Simulation summary

[PBEsol] theta-TaN [P-6m2], (11-20) surface, 7.3 Å film: average nearest-neighbor distance = 2.133 angstrom, slab thickness d between the centres of the outermost atoms = 5.670 angstrom, smallest interatomic separation = 2.048 angstrom
[PBE] Au, (111) slab, t ≈ 7 Å, outermost Au atoms replaced with Pt (remark: doubtful): work function = 5.9 eV
[LDA] GeP [No. 12], two-dimensional crystal, 3-layer-thick film: CBM depth below vacuum = 4.3 eV
[PBEsol] MgO5Zr2 [No. 63] (remark: doubtful): reciprocal of the direction-averaged inverse hole effective mass = 1.150 m0
[PBEsol+D3(BJ)] α-quartz O2Si(0001) surface, thickness t = 7.4 Å: calculated band gap = 3.4 eV [observed: O2Si (P3221): optical gap 8.5 eV (the onset of absorption, not the exciton's peak, at 80 K, by optical absorption, on a single crystal)]
[PET-OMat-S (machine-learned potential)] orthorhombic N5Ta3: cell volume per atom = 13 Å³/atom [observed: volume 12.82 Å³/atom (diffraction)]
[PET-MAD-S 1.6 (machine-learned potential)] CGeSi2 [No. 160], point defect As_C (site 2 of 2), sublattice concentration 1/8: ΔE_sub = -0.1 eV
[PBE] InMo3 [No. 225]: Poisson's ratio (Hill) = 0.403
[LDA] WMo3Se2Te6 [Pm] (remark: doubtful: it includes the strain energy of another functional's geometry): formation enthalpy = -0.3 eV per atom
[PBE] BaHfO6SrTi [No. 47]: CBM effective mass = 0.68 m0
[PBEsol] Al3As3Ga2P2(100) surface [No. 44], thickness t = 7.9 Å: surface energy per unit area = 0.8 J m⁻²
[r²SCAN+D3(BJ)-ATM] N3Sc2Y(001) surface [No. 63], thickness t = 11.7 Å: calculated band gap = 0.5 eV
[PBE] BaMg2P2(11-20) surface [No. 164], thickness t = 11.0 Å: surface energy per unit area = 0.7 J m⁻²
[r2SCAN] O6V2Zn [No. 5]: calculated largest E_g near the Fermi energy = 2.779 eV, calculated energy of the lowest unoccupied state relative to the highest occupied state = 2.779 eV [observed: O6V2Zn (C2/m): band gap 2.09 eV (powder, diffuse reflectance)]
[PBEsol] CdMgO4Zn2(010) surface [No. 38], thickness t = 3.9 Å: work function = 5.7 eV
[PBE] zinc-blende InN(110) surface, thickness t = 8.8 Å: calculated minimum vertical band gap = 0.527 eV [observed: bulk InN (zincblende, F-43m): band gap 0.61 eV (direct)]